Computed values

## ZrWCoSi2 (I-4m2), (100) surface, 7.5 Å film
HSE06 results
remark: doubtful
work function: 4.4 eV

## VNi5(110) surface (C2/m, no. 12), 12.5 Å film
PBEsol results
surface energy σ: 2.9 J m⁻²

## ZnBi2F8 (C2/m, no. 12)
HSE06 results
cell length a: 9.920 Å
lattice parameter b: 7.308 Å
lattice constant c: 4.811 Å

## In2SnSe(110) surface (I-42d, no. 122), 6.7 Å film
TASK results
CBM depth below vacuum: 3.6 eV

## Ni4ZnAl3 (P4/mmm, no. 123)
SevenNet-0 (machine-learned potential) results
bulk modulus: 157 GPa

## CaCuO2 (P4/mmm, no. 123), scandium-for-calcium substitution (Sc_Ca), 1 in 8
LDA results
remark: doubtful: it includes the strain energy of another functional's geometry
substitution energy E_sub: -1.6 eV

## Sr2Zn3O5(010) surface (Immm, no. 71), 8.4 Å film
HSE12s results
CBM depth below vacuum: 2.3 eV

## Sn4S3Se4Te (R3m, no. 160), neutral tellurium-on-tin antisite (Te_Sn) (next to 3 S and 3 Se), 24-atom cell, from the pure elements
PBEsol+D3(BJ) results
remark: doubtful: it includes the strain energy of another functional's geometry
energy of formation: 1.3 eV

## V2AgO6(100) surface (P-1, no. 2), 10.4 Å film
r²SCAN results
remark: doubtful
ionisation energy: 6.9 eV

## MoPt2 (Immm, no. 71)
r²SCAN results
density of states within about 0.2 eV of the Fermi energy: 0.605 states/eV per atom
average Fermi velocity: 5.372 10⁵ m/s

## Rb2NaMnO4(010) surface (P21/m, no. 11), 8.9 Å film
r2SCAN+rVV10 results
largest single-site spin moment (m_max): 1.535 μ_B

## TaWSi, (010)-oriented slab, about 9 Å thick ({100} on the underlying tetragonal axes)
r²SCAN results
computed E_gap: 0.0 eV

## Sr3Mg3In8 (Immm, no. 71)
PBEsol results
density of states within about 0.4 eV of the Fermi energy: 0.354 states/eV per atom
VRH shear modulus G: 23.11 GPa
modulus of elasticity (Hill average): 58.34 GPa
ν_VRH: 0.262

## KLi2AsBr6(10-10) surface (R-3, no. 148), 7.7 Å film
HSE03 results
computed minimum vertical band gap: 2.071 eV

## huntite-type TbAl3B4O12
B3LYP results
computed gap between the highest occupied and lowest unoccupied levels: 5.856 eV
largest single-site spin moment (m_max): 5.881 μ_B

## BaIrGa2(11-20) surface (R-3m, no. 166), 4.3 Å film
PBEsol results
work function: 2.7 eV

## wurtzite-derived BeSiN2, indium-for-beryllium substitution (In_Be), 1 in 8
HSE06 results
cell length a: 5.043 Å
lattice parameter b: 5.833 Å
lattice constant c: 4.767 Å
average distance from the dopant site to its 4 nearest neighbors: 2.111 Å
relative change in mean atomic volume: 5.827 %

## Co2B (I4/mcm)
vdW-DF-cx results
density of states within about 0.4 eV of the Fermi energy: 1.087 states/eV per atom
spin polarisation near the Fermi level: -47.74 %
largest single-site spin moment (m_max): 0.916 μ_B
lab value: ordered moment = 0.8 μB (tetragonal CuAl2-type, for Co)

## TiFePt2, (100)-oriented slab, about 8 Å thick ({110} on the underlying tetragonal axes)
PBEsol results
remark: doubtful
net spin moment: 0.5 μ_B/atom

## Y2RuCo(110) surface (Fm-3m, no. 225), 9.4 Å film
PBEsol results
surface energy σ: 1.6 J m⁻²

## Cu2CrGaO4 (C2/m, no. 12), magnesium-for-copper substitution (Mg_Cu), 1 in 8
r²SCAN results
computed maximum gap around the Fermi energy: 1.335 eV
computed gap between the highest occupied and lowest unoccupied levels: 0.000 eV
lab value: CuGa0.5Cr0.5O2 (alloy, rhombohedral delafossite, R-3m): band gap = 2.86 eV (film, 10 K, UV-Vis transmittance)

## Li2WO4-IV (C2/c), (100) surface, 9.8 Å film
HSE06 results
CBM depth below vacuum: 1.5 eV

## La2Pt8NiPd (P-6m2)
PBEsol results
ΔHf: -0.7 eV atom⁻¹

## InP(001) surface (P42/mnm, no. 136), 10.4 Å film
r2SCAN+D3(BJ) results
ionisation energy: 5.3 eV
lab value: InP (F-43m): ionisation energy = 5.75 eV

## MoW3Os2Te8 (P1)
PBEsol results
Mo2OsTe4–W2OsTe4 mixing energy (P-1 endmembers as reference): -1.158 meV/atom

## Y7ScSi8 (C2/m, no. 12), close pair
HSE12s results
density of states within about 0.4 eV of the Fermi energy: 0.431 states/eV per atom

## HfZr5S2Se10 (P1, no. 1)
rev-vdW-DF2 results
remark: doubtful: the gap is so narrow that the bands may be inverted
electron band mass: 0.45 m₀

## baddeleyite-type HfO2, indium-for-hafnium substitution (In_Hf), 1 in 8
r²SCAN results
net spin magnetic moment per cell: 1 μ_B
largest single-site spin moment (m_max): 0.186 μ_B

## Nb3TeCl7 (P-3m1, no. 164), free-standing 2D crystal, 1 layer
HSE06+D3(BJ) results
computed E_gap: 1.7 eV

## La2Ag2SiSn (P3m1, no. 156), neutral interstitial nitrogen (N_i), 24-atom cell, from the pure elements
LDA results
remark: doubtful: it includes the strain energy of another functional's geometry
energy of formation: -1.5 eV

## Na4UO5 (I4/m, no. 87), neutral oxygen vacancy (V_O) (5-fold site), 40-atom cell
PBEsol results
net spin magnetic moment per cell: 2 μ_B

## HfTiInAl (P4mm, no. 99)
SG4 results
density of states within about 0.4 eV of the Fermi energy: 0.763 states/eV per atom